Crystal & Symmetry & System & Functional & Remark & Result & measured \\
\hline
FeGe2 & Fmmm & - & MACE-MPA-0 (machine-learned potential) & - & volume per atom 15 Å³/atom & - \\
MoReS2Se2 & - & sheet, -0.75% biaxial strain in its plane & PBE+SOC & doubtful & work function 4.0 eV & - \\
SnPtS4 & C2/m & - & HSE06@PBE & - & calculated min. direct gap 1.977 eV & - \\
Pb2ZnN2 & I4/mmm, #139 & at 5 GPa & DFT (PBEsol) & - & volume per atom 17 Å³/atom & - \\
VS2 & - & two-dimensional crystal, uniaxial strain εyy = +1.5%, y in-plane and ⊥ shortest lattice vector & DFT (PBEsol) & - & mean nearest-neighbor separation 2.336 angstrom; thickness between the outermost atoms 2.955 angstrom; shortest center-to-vertex distance in the S coordination polyhedron 2.336 angstrom; longest S bond length in the first coordination shell 2.347 angstrom; resulting in-plane strain in the transverse direction -0.389 % & - \\
LiAlSi & P4/nmm, #129 & - & DFT (PBEsol) & - & formation enthalpy -0.1 eV per atom & - \\
InGa3Se4 & P3m1, #156 & - & DFT (LDA) & - & formation enthalpy -0.5 eV per atom & - \\
Al2SbI & P-6m2, #187 & - & rev-vdW-DF2 & - & density of states within about 0.2 eV of the Fermi energy 0.396 states/eV per atom & - \\
Mg4S2SeTe & P3m1 & -1.5% biaxial strain in the (0001) plane & DFT (PBE) & doubtful & static dielectric constant κ 7 & - \\
NaTl-type LiAl & - & - & DFT (PBEsol) & without LO-TO splitting & top zone-centre optical mode 368 cm⁻¹ & - \\
SnSi6C3 & Cm, #8 & at 3 GPa & DFT (PBEsol) & - & volume per atom 13 Å³/atom & - \\
Ge3C & P3m1, #156 & - & DFT (PBEsol) & - & lowest zone-center optical phonon frequency (negative if imaginary) 48.21 cm⁻¹ & - \\
Ga5AlP6 & C222 & +2.4% biaxial strain in the (001) plane, other dimensions held & DFT (r2SCAN) & - & effective mass of electrons 0.32 m_e & - \\
t-Te & - & +2% (0001) biaxial strain & MACE-MPA-0+D3(BJ) (machine-learned potential) & doubtful: it relaxed to a cell whose proportions differ from the given one's by over 8% & elastic strain energy 1.905 meV per atom; half-trace of the in-plane stress tensor (compression negative) 0.413 GPa & - \\
Ag3Cu3Sn2 & Pmm2, #25 & - & AM05 & - & volume per atom 16 Å³/atom & - \\
CoNi2Si6 & Cmmm, #65 & - & PET-OMat-S (machine-learned potential) & - & ΔE relative to the I4/mmm configuration -1.522 meV per atom & - \\
CsCu4S3 & P4/mmm & - & DFT (r2SCAN) & - & density of states within about 0.2 eV of the Fermi energy 0.497 states/eV per atom & - \\
ilmenite-type MnNiO3 & - & - & SevenNet-0 (machine-learned potential) & - & volume per atom 10 Å³/atom & - \\
3C-SiC & F-43m, #216 & - & Tersoff (force field) & - & volume per atom 10 Å³/atom & volume 10.35 Å³/atom (diffraction) \\
AgCuIn & Cm & +3% biaxial strain in the (001) plane & DFT (r2SCAN) & - & volume per atom 17 Å³/atom & - \\
TiWNb3Ru5 & Pm, #6 & - & DFT (PBE) & - & theoretical density 10.84 g/cm³; mean nearest-neighbor separation 2.632 angstrom; lattice parameter a 6.906 angstrom; cell parameter along the b axis 3.043 angstrom; unit-cell parameter c 7.442 angstrom; cell angle beta (conventional cell) 96.01 ° & - \\
ZrHfMo2Si4 & Pmm2, #25 & - & DFT (PBE) & - & density of states within about 0.2 eV of the Fermi energy 0.566 states/eV per atom & - \\
PtSn2S6 & - & two-dimensional crystal & DFT (LDA) & - & formation enthalpy -0.5 eV per atom & - \\
Cu2O & Pn-3m, #224 & ε = +1.5% along [001], all other strain components zero & DFT (PBE) & - & lowest zone-center optical phonon frequency (negative if imaginary) 67.73 cm⁻¹ & - \\